Calculated properties

DFT-PBE predicts that tetragonal silicon disulfide (space group #122) ((001) biaxial strain, ε = +1.6%) has a lattice constant a of 5.730 angstrom, a c-axis lattice parameter of 8.584 angstrom, a mass density of 2.173 g/cm^3, a nearest-neighbor distance averaged over all atoms of 2.154 angstrom, a minimum first-shell coordination distance d_min of S of 2.154 angstrom and a longest S bond length in the first coordination shell of 2.154 angstrom. Experimentally, unstrained SiS2 (I-42d) has a = 5.42, c = 8.718 Å (X-ray diffraction). Experimentally, unstrained SiS2 (Ibam) has a density of 2020 kg/m³ (298 K).
DFT-PBEsol predicts that Cd2Zn2S3Se (space group #156) ((0001) biaxial strain, ε = +1.5%) has a lattice constant a of 4.042 angstrom, a c-axis lattice parameter of 26.09 angstrom, a mass density of 4.774 g/cm^3, a nearest-neighbor distance averaged over all atoms of 2.409 angstrom, a minimum first-shell coordination distance d_min of S of 2.311 angstrom and a longest S bond length in the first coordination shell of 2.511 angstrom.
DFT-PBEsol gives the titanium nickel germanide TiNiGe2 (space group #31) a lattice constant a of 3.876 angstrom, a cell parameter along the b axis of 5.760 angstrom, a c-axis lattice parameter of 5.128 angstrom, a mass density of 7.305 g/cm^3 and a nearest-neighbor distance averaged over all atoms of 2.444 angstrom.
DFT-PBEsol predicts that intermetallic Ta3WMo3 (space group #160) ((0001) biaxial strain, ε = -0.75%) has a lattice constant a of 4.467 angstrom, a c-axis lattice parameter of 19.62 angstrom, a mass density of 14.91 g/cm^3, a nearest-neighbor distance averaged over all atoms of 2.720 angstrom, a minimum first-shell coordination distance d_min of Mo of 2.705 angstrom and a longest Mo bond length in the first coordination shell of 2.789 angstrom.